Calculated properties

hexagonal PbTe (space group P6_3/mmc), -2.4% equibiaxial strain in (11-20)
functional: PBEsol
remark: without LO-TO splitting
ω_max(Γ): 110 cm^-1
experimental value: unstrained PbTe (rocksalt, Fm-3m): highest zone-centre phonon 31.46 cm⁻¹ (296 K, inelastic neutron scattering)

trigonal KInSe2 (space group P-3m1), same cell size and shape as KScSe2
functional: r2SCAN+D3(BJ)
remark: without LO-TO splitting
ω_max(Γ): 209 cm^-1

trigonal WSnS2Se2 (space group P-3m1)
functional: rVV10
remark: without LO-TO splitting
ω_max(Γ): 344 cm^-1

trigonal NaLi2ScP2 (space group P-3m1)
functional: r2SCAN
remark: without LO-TO splitting
ω_max(Γ): 493 cm^-1

trigonal Ba2H3Br (space group P-3m1), applied [11-20]–[1-100] shear of +3%
functional: PBEsol
remark: without LO-TO splitting
ω_max(Γ): 908 cm^-1

rhombohedral NaBiS2 (space group R3m)
functional: PET-OMAD-S (machine-learned potential)
remark: without LO-TO splitting
ω_max(Γ): 250 cm^-1

Z-phase TaCrN (space group P4/nmm), +1.5% biaxial strain in the (001) plane, other dimensions held
functional: HSE06
remark: without LO-TO splitting
ω_max(Γ): 586 cm^-1

tetragonal GaAlSb2 (space group P-4m2)
functional: PBEsol
remark: without LO-TO splitting
ω_max(Γ): 325 cm^-1

trigonal SrRu2O6 (space group P-31m)
functional: PET-MAD-S 1.6 (machine-learned potential)
remark: without LO-TO splitting
ω_max(Γ): 649 cm^-1
experimental value: highest zone-centre phonon 632.5 cm⁻¹ (layered hexagonal, Ru honeycomb, powder, 300 K, polarized Raman)

cubic Co2CuAl (space group Fm-3m)
functional: HSE06
remark: doubtful; without LO-TO splitting
ω_max(Γ): 292 cm^-1

tetragonal AgCuAl2Te4 (space group I-42m)
functional: LDA
remark: without LO-TO splitting
ω_max(Γ): 343 cm^-1

tetragonal Cu2HgPbS4 (space group I-42m), same cell size and shape as Cu2HgGeS4
functional: PET-OMat-S (machine-learned potential)
remark: without LO-TO splitting
ω_max(Γ): 327 cm^-1

triclinic MgBi4O8 (space group P-1), -2% equibiaxial strain in (001)
functional: r2SCAN
remark: without LO-TO splitting
ω_max(Γ): 571 cm^-1

CdY2O4 (space group Cmcm)
functional: r2SCAN
remark: without LO-TO splitting
ω_max(Γ): 567 cm^-1

orthorhombic Rb2LiBi (space group Cmcm), (001)-plane biaxial strain: +2%, cell clamped out of plane
functional: vdW-DF-C09
remark: without LO-TO splitting
ω_max(Γ): 383 cm^-1

tetragonal ZrMnPt (space group P4/nmm)
functional: HSE06
remark: not the ground state; without LO-TO splitting
ω_max(Γ): 245 cm^-1

BeCdZn2Te4 (space group R3m)
functional: MACE-MPA-0 (machine-learned potential)
remark: without LO-TO splitting
ω_max(Γ): 469 cm^-1

trigonal Mg6Ir2Rh (space group P-3m1)
functional: PBEsol
remark: without LO-TO splitting
ω_max(Γ): 349 cm^-1

cubic ScAuZnAl (space group F-43m)
functional: PBEsol
remark: without LO-TO splitting
ω_max(Γ): 239 cm^-1

β-BeO, under uniaxial strain of +1% in the [110] direction
functional: PBEsol
remark: without LO-TO splitting
ω_max(Γ): 966 cm^-1
experimental value: unstrained BeO (bromellite, P63mc): highest zone-centre phonon 1097 cm⁻¹ (Raman)

tetragonal CsF2 (space group I4/mmm), applied [110]–[001] shear of +3.6%
functional: PET-OMAD-S (machine-learned potential)
remark: doubtful: the differences between the cells may be largely numerical noise or rounding; without LO-TO splitting
ω_max(Γ): 369 cm^-1

Ta3AlC (space group Cmcm), on the lattice of Ta3GaC
functional: PET-OMAD-S (machine-learned potential)
remark: without LO-TO splitting
ω_max(Γ): 714 cm^-1

cubic Hf2FeCu (space group Fm-3m)
functional: HSE06
remark: without LO-TO splitting
ω_max(Γ): 170 cm^-1

tetragonal Mn2AuGe (space group P4/mmm)
functional: HSE03
remark: without LO-TO splitting
ω_max(Γ): 196 cm^-1

trigonal Se, (10-10)-plane biaxial strain: -2.25%, cell clamped out of plane
functional: rVV10
remark: without LO-TO splitting
ω_max(Γ): 199 cm^-1
experimental value: unstrained Se (trigonal, P3121): highest zone-centre phonon 233 cm⁻¹ (vibrational spectroscopy)

monoclinic Rb3Bi3Te2SSe3 (space group Cm)
functional: PBEsol
remark: without LO-TO splitting
ω_max(Γ): 192 cm^-1

orthorhombic CGe3Si6 (space group Imm2)
functional: r2SCAN
remark: without LO-TO splitting
ω_max(Γ): 538 cm^-1

tetragonal AuCu2In (space group P4/mmm)
functional: PBEsol
remark: without LO-TO splitting
ω_max(Γ): 192 cm^-1

Ni2Ge (space group P63/mmc), -1% biaxial strain in the (11-20) plane
functional: PET-OMat-S (machine-learned potential)
remark: without LO-TO splitting
ω_max(Γ): 295 cm^-1

NiAs-type NbS, -3% equibiaxial strain in (10-10)
functional: vdW-DF3-opt1
remark: without LO-TO splitting
ω_max(Γ): 412 cm^-1

BaLuO6I (space group P312)
functional: r2SCAN+D4
remark: without LO-TO splitting
ω_max(Γ): 694 cm^-1

orthorhombic TaNbSiGe (space group Pmm2)
functional: PET-MAD-S 1.6 (machine-learned potential)
remark: without LO-TO splitting
ω_max(Γ): 357 cm^-1